DFT results

In the lab, CuBiSeO (P4/nmm) shows a = 3.929, c = 8.929 Å (powder XRD). DFT-PBE predicts that CuBiSeO (P4/nmm) has a cell parameter a of 3.955 Å and a lattice parameter c of 9.098 Å.
DFT-PBE gives ordered Sn0.25Si0.75 (R3m) a cell parameter a of 4.071 Å and a lattice parameter c of 20.05 Å.
DFT-PBEsol gives La4O4TeSe (P2/m) a cell parameter a of 7.301 Å, a cell length b of 4.071 Å, a lattice parameter c of 7.065 Å, a ρ_calc of 6.533 g/cm³, a mean NN distance of 2.538 Å and a mean separation ⟨d⟩ between tellurium and its 6 closest neighbors of 3.214 Å.
DFT-PBE predicts that Ga on the Ge site in ordered Ge0.5Si0.5O2 (Cmmm) (+1.6% (001) epitaxial strain ({001} in tetragonal indexing), dopant fraction 1/4) has a cell parameter a of 6.224 Å, a cell length b of 6.301 Å, a lattice parameter c of 2.792 Å, an avg. dopant–NN distance (6 neighbors) of 1.965 Å and a change in average atomic volume of 0.537 %.
DFT-PBEsol predicts that Y2Sc2Si3 (P-6m2) has a cell parameter a of 4.714 Å and a lattice parameter c of 8.942 Å.
PBE+D3(BJ) gives W on the Sn site in ReSnS3Se (P3m1) (1/4 substitution) a cell parameter a of 3.426 Å, a lattice parameter c of 11.80 Å, an avg. dopant–NN distance (6 neighbors) of 2.453 Å and a change in average atomic volume of -1.405 %.
rev-vdW-DF2 gives BiSnSbTe4 (R3m) a cell parameter a of 4.407 Å, a lattice parameter c of 41.57 Å, a ρ_calc of 6.840 g/cm³, a mean NN distance of 3.103 Å and an average layer-to-layer distance of 13.86 Å.
DFT-r2SCAN gives Ge on the As site in CuAu-ordered GaP0.5As0.5 (1/8 substitution) a cell parameter a of 3.928 Å, a lattice parameter c of 5.567 Å, an avg. dopant–NN distance (4 neighbors) of 2.403 Å and a change in average atomic volume of 0.072 %.
Experiment gives Cu (Fm-3m) a = 3.61 Å (fcc, 298 K) and a density of 8.93 g/cm³ (fcc). DFT-PBEsol predicts that Cu (Fm-3m) has a cell parameter a of 3.567 Å, a ρ_calc of 9.298 g/cm³, a mean NN distance of 2.522 Å and a mean separation ⟨d⟩ between copper and its 12 closest neighbors of 2.522 Å.
PBE+D3(BJ) gives Bi on the Cd site (3-fold site) in Cd2PCl (P3m1) (5.56% Bi-doped) a cell parameter a of 4.287 Å, a lattice parameter c of 7.012 Å, an avg. dopant–NN distance (3 neighbors) of 2.638 Å and a change in average atomic volume of 0.971 %.
Experiment gives NbKO3 (Pm-3m) a = 4.007 Å (perovskite, single lattice constant given, cubic cell implied) and a density of 4.634 g/cm³ (cubic perovskite, calculated from crystal structure). DFT-PBEsol gives cubic NbKO3 a cell parameter a of 3.986 Å, a ρ_calc of 4.719 g/cm³, a mean NN distance of 2.158 Å and a mean separation ⟨d⟩ between niobium and its 6 closest neighbors of 1.993 Å.
DFT-PBEsol predicts that B on the Si site (site 3 of 4) in ordered Ge0.2Si0.8 (R-3m) (1/32 substitution) has a cell parameter a of 3.837 Å, a lattice parameter c of 47.18 Å, an avg. dopant–NN distance (4 neighbors) of 2.089 Å and a change in average atomic volume of -2.277 %.
DFT-PBE gives Ge substituting for N (site 2 of 2) in β-Sn3N4 (P63/m) (1 in 16) a cell parameter a of 9.191 Å, a lattice parameter c of 3.466 Å, an avg. dopant–NN distance (3 neighbors) of 2.417 Å and a change in average atomic volume of 5.482 %.
DFT-PBEsol gives Sn on the Sc site in rock-salt ScN (Fm-3m) (1/16 substitution) a cell parameter a of 4.477 Å, an avg. dopant–NN distance (6 neighbors) of 2.240 Å and a change in average atomic volume of 0.295 %.
DFT-PBE gives Si on the As site (site 2 of 3) in GaInPAs (Pm) (1/6 substitution) a cell parameter a of 5.945 Å, a cell length b of 4.064 Å, a lattice parameter c of 12.37 Å, an avg. dopant–NN distance (4 neighbors) of 2.529 Å and a change in average atomic volume of -0.434 %.
DFT-PBEsol predicts that Al substituting for Ga in In2GaTe2Se (P3m1) (1 in 4) has a cell parameter a of 4.213 Å, a lattice parameter c of 10.25 Å, an avg. dopant–NN distance (6 neighbors) of 2.741 Å and a change in average atomic volume of 0.340 %.
DFT-r2SCAN predicts that Sb substituting for Si in MoSiAs (P4/nmm) (1 in 8) has a cell parameter a of 3.530 Å, a lattice parameter c of 7.653 Å, an avg. dopant–NN distance (8 neighbors) of 2.669 Å and a change in average atomic volume of 3.240 %.
DFT-PBEsol predicts that NiCoB2 (Amm2) has a cell parameter a of 2.976 Å, a cell length b of 2.871 Å, a lattice parameter c of 7.217 Å, a ρ_calc of 7.502 g/cm³, a mean NN distance of 1.932 Å and a shortest interatomic contact of 1.807 Å.
DFT-r2SCAN gives C on the N site (next to 1 Hf, 1 Ti and 4 Zr) in Ti2Zr2HfN5 (Cm) (1/15 substitution) a cell parameter a of 10.46 Å, a cell length b of 3.160 Å, a lattice parameter c of 7.736 Å, an avg. dopant–NN distance (6 neighbors) of 2.243 Å and a change in average atomic volume of 0.492 %.
DFT-r2SCAN gives ordered GaSe0.5S0.5 (Pmn21) a cell parameter a of 3.740 Å, a cell length b of 9.177 Å, a lattice parameter c of 5.692 Å, a ρ_calc of 4.258 g/cm³, a mean NN distance of 2.385 Å and a shortest interatomic contact of 2.321 Å.
DFT-PBEsol predicts that Ge on the P site (4-fold site) in orthorhombic WP2 (1/24 substitution) has a cell parameter a of 3.152 Å, a cell length b of 11.17 Å, a lattice parameter c of 4.966 Å, an average distance from the impurity site to its closest neighbour of 2.270 Å and a change in average atomic volume of 0.632 %.
DFT-PBEsol predicts that Zn on the Ga site in AlGaLi2O4 (C2/m) (1/4 substitution) has a cell parameter a of 9.683 Å, a cell length b of 2.859 Å, a lattice parameter c of 4.972 Å, an avg. dopant–NN distance (6 neighbors) of 2.035 Å and a change in average atomic volume of 0.116 %.
PBE+D3(BJ) predicts that Zn substituting for Ga in InGaSe2 (P-3m1) (under -1.2% of biaxial strain in the (0001) plane, 1 in 8) has a cell parameter a of 3.847 Å, a lattice parameter c of 16.31 Å, an avg. dopant–NN distance (4 neighbors) of 2.500 Å and a change in average atomic volume of -1.922 %.
DFT-PBEsol predicts that Pt2SSe2Te (Cm) has a cell parameter a of 11.84 Å, a cell length b of 3.780 Å and a lattice parameter c of 6.544 Å.